Within GFN1-xTB (tight binding), NaCu2Ag3Cl6 (space group C2) is found to have a shear modulus (Hill average) of 4.88 GPa, a Young's modulus (Hill average) of 14.02 GPa, a highest zone-centre vibration of the computed cell of 251.4 cm⁻¹, a Poisson's ratio (Hill average) of 0.437, a longitudinal speed of sound in a polycrystal of 3.354 km/s and a transverse speed of sound in a polycrystal of 1.122 km/s. Within DFT-PBEsol, KRbLaYTe4 (space group P2/m, No. 10) is found to have a hole mass (harmonic mean over directions) of 0.391 m_e, a shear modulus (Hill average) of 16.16 GPa, a Young's modulus (Hill average) of 40.71 GPa, a highest zone-centre vibration of the computed cell of 163.4 cm⁻¹, an energy of mixing from Rb2LaYTe4 and K2LaYTe4 in the P2/m structure of 6.274 meV/atom and a Poisson's ratio (Hill average) of 0.260. Within DFT-HSE06, Cd6Zn2Se5Te3 (space group P3m1, No. 156) is found to have a formation energy of -0.69 eV/atom. Within mBEEF, Ti6PdPb (space group Pm-3, No. 200) is found to have a formation energy of -0.29 eV/atom. Within r2SCAN+D3(BJ)-ATM, Mg2TaN3 (space group C2/m, No. 12) is found to have a static dielectric constant of 53.8. Within HSE12, cubic Laves phase TiCr2 is found to have a lowest optical phonon at the zone centre (negative if imaginary) of 247.3 cm⁻¹. Within DFT-HSE06, Sr5Se4Te (space group I4/m, No. 87) (remark: without LO-TO splitting) is found to have a highest zone-center phonon of 166 cm-1. Within DFT-PBEsol, sodium aluminate (space group I-42d, No. 122) is found to have a volume of 12.3 Å³/atom. Within HSE03+SOC, LiSr2CuO4 (space group P4/mmm, No. 123) (lattice fixed to that of LiSr2AgO4) (remark: without LO-TO splitting) is found to have a highest zone-center phonon of 560 cm-1. Within DFT-HSE06, NbMo (space group Fd-3m, No. 227) is found to have a calculated band gap of 0.00 eV. Within HSE12, Ag2HgGeSe4 (space group I-42m, No. 121) is found to have a calculated smallest direct gap of 0.852 eV and a hole mass (harmonic mean over directions) of 0.219 m_e. InAl2NAs2 (space group Cm, No. 8) was studied in DFT-HSE06, where its density of states within about 0.2 eV of the Fermi level equals 0.022 states/eV per atom. CdGa4P4Se (space group R3m, No. 160) (+3.6% [1-100]/[11-20] shear strain) was studied in r2SCAN+D3(BJ)-ATM, where its energy relative to the unstrained cell equals 4.403 meV/atom and its shear stress equals 1.829 GPa. Within vdW-DF3-opt1, PtZr2S3Te3 (space group Cm) is found to have a volume of 24.4 Å³/atom. BaCa3O4 (space group P6_3/mmc, No. 194) was studied in PBEsol+D3(BJ), where its hole mass (harmonic mean over directions) equals 0.692 m_e. CdPt2In (space group Pmm2) was studied in BEEF-vdW (remark: without LO-TO splitting), where its highest zone-center phonon equals 160 cm-1. Within DFT-HSE06, SrGe2Cl6 (space group C2/m) is found to have an electron effective mass of 0.61 m_e. Na3WO3F3 (space group R3, No. 146) (ε_[0001] = +2.4%, uniaxial) was studied in r2SCAN+D3(BJ)-ATM (remark: without LO-TO splitting), where its highest zone-center phonon equals 937 cm-1. Within HISS, InYScAl (space group F-43m, No. 216) is found to have a volume of 22.8 Å³/atom. Mg2C3 (space group C2/m) (+1.2% uniaxial strain along [001]) was studied in DFT-r2SCAN (remark: without LO-TO splitting), where its highest zone-center phonon equals 1730 cm-1. Experiment gives unstrained CeO2 (fluorite, Fm-3m) a highest zone-centre phonon of 465 cm⁻¹. ceria (CeO2) (space group Fm-3m) (-4.5% biaxial strain in the (110) plane, other dimensions held) was studied in DFT-PBEsol (remark: without LO-TO splitting), where its highest zone-center phonon equals 522 cm-1. Sr2SeTe (space group R3m, No. 160) was studied in DFT (LDA) (remark: doubtful: it includes the strain energy of another functional's geometry), where its energy relative to the R-3m structure equals 70.16 meV/atom. Within MACE-MPA-0 (machine-learned potential), KRb3Ag4Se4 (space group I4mm, No. 107) (+3.6% [001]/[110] shear strain) is found to have an energy relative to the unstrained cell of 1.026 meV/atom and a shear stress of 0.326 GPa. SrAu2InSn (space group Imm2, No. 44) was studied in PET-OMat-S (machine-learned potential), where its volume equals 25.9 Å³/atom. Within DFT-PBEsol, TaVO5 (space group P-1, No. 2) is found to have a lowest optical phonon at the zone centre (negative if imaginary) of 72.59 cm⁻¹. Within ωB97X, Al3P2As (space group P3m1) is found to have a calculated smallest direct gap of 7.792 eV. Within DFT-r2SCAN, YZnGa5 (space group P4/mmm) is found to have a calculated band gap of 0.00 eV. ZrAg4 (space group I4/m, No. 87) was studied in DFT-PBEsol, where its volume equals 17.4 Å³/atom. When unstrained CdTe (F-43m) is measured, the volume is 34.01 Å³/atom (diffraction). zinc-blende cadmium telluride (ε_[110] = +4.5%, uniaxial) was studied in PBEsol+D3(BJ), where its volume equals 33.4 Å³/atom. Within DFT-r2SCAN, YRu2P2 (space group I4/mmm, No. 139) is found to have a density of 7.534 g/cm³, a mean distance to the nearest neighbour of 2.490 Å, a lattice constant a of 4.032 Å, a lattice constant c of 9.572 Å and a mean distance from the Y site to its 16 nearest neighbours of 3.113 Å. Ba2MnZn2As2O2 (space group I4/mmm) was studied in DFT-PBEsol, where its formation energy equals -1.31 eV/atom. Within DFT-r2SCAN, RhNiZn2 (space group P4/mmm, No. 123) (remark: without LO-TO splitting) is found to have a highest zone-center phonon of 276 cm-1.